OsGe2 [C2/m]
functional: PBEsol
lattice parameter a: 8.997 Å
b-axis lattice constant: 3.089 Å
c-axis lattice parameter: 7.666 Å
β: 119.15 deg

HoCoO3 [Pnma]
functional: r2SCAN0
ΔEf: -2.77 eV/atom

kagome-staircase Ni3V2O8
functional: r2SCAN+U, at 300 K with vibrations
volume: 10.8 Å^3/atom
lab value: volume = 10.70 Å³/atom (diffraction)

B1 NaBr
functional: r2SCAN0
calculated direct band gap: 6.57 eV
lab value: band gap = 7.5 eV (NaCl structure, approximate value)

PbB4O7 [Pmn21]
functional: B3LYP
ΔEf: -2.41 eV/atom
lab value: formation enthalpy = -2858 kJ/mol (298 K)

FeGe(OH)6 [P1]
functional: revPBE+D3
remark: D3 may have made this false
G_iso: 50.6 GPa
Young's modulus of a randomly oriented polycrystal: 126 GPa
isotropic Poisson's ratio: 0.247

Pd3P2S8 [P-3m1]
functional: rVV10
calculated band-gap energy: 1.34 eV
lab value: band gap = 2.0 eV (trigonal layered kagome, single crystal, optical transmittance)

Bi2Ga4O9 [Pbam]
functional: rVV10
ΔEf: -1.76 eV/atom